Computed values

Formula	Symmetry	System	experimental value	Theory	Result
Zr2HfO6	Immm	-	-	PBE0@PBE	calculated smallest direct gap 6.220 eV
InScN2	P4/mmm	-	-	GGA-PBEsol	lowest optical phonon at the zone centre (negative if imaginary) 151.0 cm⁻¹
Al2B4N5P	P3m1	-	-	PBE+D3(BJ)	formation energy -0.62 eV per atom
Pd3Pt3CoMn	P-4m2	lattice parameters set to MnCoPt3Ni3 values	-	GGA-PBE	magnetic moment 0.89 μB per atom
NbZrO4	P-4m2	-1.5% isotropic strain within the (001) plane	-	r²SCAN	lattice constant a 3.522 Å; lattice constant c 5.172 Å; density 6.424 g/cm³; mean distance to the nearest neighbour 2.038 Å; shortest distance from Zr to its first shell of neighbours 2.053 Å; longest distance from Zr to its first shell of neighbours 2.053 Å
TlInCo4	P-6m2	external pressure of 4 GPa	-	LDA	magnetic moment 0.60 μB per atom
hexagonal cadmium(II) sulfide	-	-	volume = 25.12 Å³/atom (diffraction)	GGA-PBEsol	volume 24.8 Å³ per atom
SnSi3O8	Cmmm	-	-	HSEsol	calculated band gap 5.26 eV
niobium(IV) carbide	P63/mmc	-	NbC (Fm-3m): Debye temperature = 761 K (calorimetric, per gram-atom basis, average or preferred value, low-temperature heat capacity)	GGA-PBEsol	elastic Debye temperature 660.8 K
Mo3NbSSe7	P3m1	-	-	PBE+D3(BJ)	density of states within about 0.4 eV of the Fermi level 0.217 states/eV per atom
NbSi4C5	P3m1	-	-	GGA-PBE	volume 11.3 Å³ per atom
Au2P3	C2/m	-	-	GGA-PBE	shortest distance from Au to its first shell of neighbours 2.359 Å; longest distance from Au to its first shell of neighbours 2.365 Å